First-principles data

| formula | space group | case | method | atomic volume [Å³/atom] | measured |
|---|---|---|---|---|---|
| beta-tin Si | I41/amd | -1.2% uniaxial strain along [110] | PET-OMAD-S (machine-learned potential) | 15.0 | unstrained Si (Fd-3m): volume 20.02 Å³/atom (298 K, diffraction) |